CuGaOTe (P3m1), at 3 GPa / MACE-MPA-0 (machine-learned potential) / volume: 18.4 Å³/atom
Ca2HfRuO6 (C2/m) / LAK / largest spin moment on one atom: 1.510 μB
CoIr3Si4 (Pm) / PET-OMat-S (machine-learned potential) / energy of formation: -0.63 eV/atom
CuAgAl2Se4 (I-4), -1% biaxial strain in the (001) plane / PBE0 / calculated band gap: 2.90 eV
calcium phosphide (Ca3P2) (P-3m1), uniaxial [11-20] strain of -2% / PET-OMat-S (machine-learned potential) / energy relative to the unstrained cell: 1.476 meV/atom / uniaxial stress, positive in tension: -0.883 GPa
Cd2GeSiO6 (R3) / LDA / calculated smallest direct gap: 2.185 eV
IrCo2 (P3m1), uniaxial [1-100] strain of +1% / GGA-PBE / lattice constant a: 2.661 Å / lattice constant c: 12.27 Å / density: 13.78 g/cm³ / mean distance to the nearest neighbour: 2.526 Å / shortest distance from Co to its first shell of neighbours: 2.458 Å / longest distance from Co to its first shell of neighbours: 2.661 Å
In2GaAlSb4 (R3m) / GGA-PBEsol (remark: without LO-TO splitting) / top optical phonon: 310 cm-1
ordered ZnS0.5Te0.5 (P3m1), uniaxial [1-100] strain of -0.75% / GGA-PBEsol / energy relative to the unstrained cell: 0.447 meV/atom / uniaxial stress, positive in tension: -0.550 GPa
Li9Si4 (P63/mmc) / MACE-MPA-0 (machine-learned potential) (remark: without LO-TO splitting) / top optical phonon: 477 cm-1
Ta6CN2 (C2/m) / PET-OMat-S (machine-learned potential) / volume: 13.7 Å³/atom
ZrPtS2Se2, 2D form, εxx = +4.5%, other strain components zero, x ∥ shortest lattice vector / GFN1-xTB (tight binding) / hole mass (harmonic mean over directions): 1.364 m_e / energy relative to the unstrained cell: 12.73 meV/atom / uniaxial stress, positive in tension: 2.378 N/m
InGa2YN4 (P3m1) / HSEsol / calculated band gap: 1.76 eV
NaBaCeSbO6 (F-43m) / GGA-PBEsol / energy of formation: -2.45 eV/atom
zincblende gallium arsenide, applied [110]–[001] shear of +4.5% / LDA / lowest optical phonon at the zone centre (negative if imaginary): 266.3 cm⁻¹
Cu (Fm-3m) / GGA-PBE / volume: 12.2 Å³/atom; vs observed: volume = 11.49 Å³/atom (180 K, diffraction)